Calculated properties

formula; space group; case; theory; remark; result; experimental value
V2Cr2GaSe8; Imm2; (110) surface, 15.1 Å film; r²SCAN; -; CBM depth below vacuum 5.14 eV; -
SrAg₆As₂; #123; -; MVS; -; DOS within ~0.4 eV of EF 0.283 states/eV per atom; -
Au2Al; Pnma; (001) surface, 8.9 Å film; LDA; doubtful; DOS within ~0.2 eV of EF 0.379 states/eV per atom; -
InAlSb2; P-4m2; -; evGW0@r2SCAN; -; "computed max. energy gap near EF 1.198 eV; computed HOMO-LUMO gap 1.198 eV"; -
BeZn7Te8; Amm2; In substituting for Zn (site 1 of 4), 1 in 14; r2SCAN+D3(BJ)-ATM+SOC; doubtful: it includes the strain energy of another functional's geometry; energy of substitution 1.50 eV; -
MgLa₂Y(100) surface; #12; 13.1 Å thick film; r2SCAN+SOC; -; DOS within ~0.2 eV of EF 1.197 states/eV per atom; -
Ta₂CoSi₂; #12; Ni-for-Co substitution, 1-in-6 replacement; r²SCAN; -; DOS within ~0.4 eV of EF 0.449 states/eV per atom; -
MgZr₂Pt; -; (110) film, ca. 12 Å thick, outermost magnesium exchanged for indium; HSE; -; DOS within ~0.2 eV of EF 0.496 states/eV per atom; -
Al3B2P5; Imm2; -; HSE12; -; computed bandgap energy 1.54 eV; -
ordered SnS₁.₅Se₀.₅; -; Bi-for-Se substitution in a sheet, 1-in-6 replacement; GGA-PBEsol; doubtful; CBM depth below vacuum 5.74 eV; -
Ag3Sc2AlO6; C2/m; -; LDA; -; electron band mass 0.57 m0; -
alpha-CdP₂; -; Ti-for-Cd substitution, 1-in-8 replacement; r2SCAN+rVV10; -; "total spin magnetic moment of the cell 2 Bohr magnetons; maximum local spin moment 1.365 Bohr magnetons"; -
LuPO4; I41/a; -; r2SCAN+rVV10; -; formation enthalpy -3.26 eV per atom; LuPO4 (I41/amd): formation enthalpy = -1956 kJ/mol (powder, 298.15 K, oxide-melt solution calorimetry)
LaAc; P4/mmm; -; r²SCAN; -; B0 23 GPa; -
Tl₂O₂ClBr; #25; sheet, 1 monolayer; LAK; doubtful; ionisation energy 7.83 eV; -
Ru5Si3; Pbam; Fe substituting for Ru (next to 7 Ru and 6 Si), 1 in 20; BLYP; doubtful: it includes the strain energy of another functional's geometry; energy of substitution -0.10 eV; -
HfZrAs₂S₂(100) surface; #44; 5.3 Å thick film; HISS; -; vacuum work function 3.49 eV; -
ZrAg₅; #123; -; r²SCAN; -; formation enthalpy 0.00 eV per atom; -
ScHf₂TaC₄; #10; -; HSEsol; -; DOS within ~0.4 eV of EF 0.107 states/eV per atom; -
LaPt3Sb; I4mm; -; HSE12s; -; DOS within ~0.2 eV of EF 0.448 states/eV per atom; -
BaCu₂Al(101̄0) surface; #194; 7.4 Å thick film; optPBE-vdW; -; DOS within ~0.2 eV of EF 0.565 states/eV per atom; -
Co₃Pt; #139; -; GGA-PBEsol; -; "C13 199.4 GPa; C33 344.8 GPa; C44 157.5 GPa; maximum local spin moment 1.770 Bohr magnetons; Poisson's ratio (Hill) 0.301; polycrystalline longitudinal elastic wave velocity vl 5.459 km s⁻¹"; -
Hf₃Zr₄TiN₈; #8; neutral N self-interstitial, 48-atom host supercell, chemical potentials taken from the elemental phases; HSE; doubtful: it includes the strain energy of another functional's geometry; ΔEf 2.62 eV; -
AgZn2GaO4; I-42m; Co substituting for Ag, 1 in 4; DSH; doubtful: the moment doesn't fit the electron count, so bands are partly filled on this k-mesh; "computed max. energy gap near EF 1.605 eV; computed HOMO-LUMO gap 0.000 eV; total spin magnetic moment of the cell 2.75 Bohr magnetons; maximum local spin moment 2.797 Bohr magnetons"; -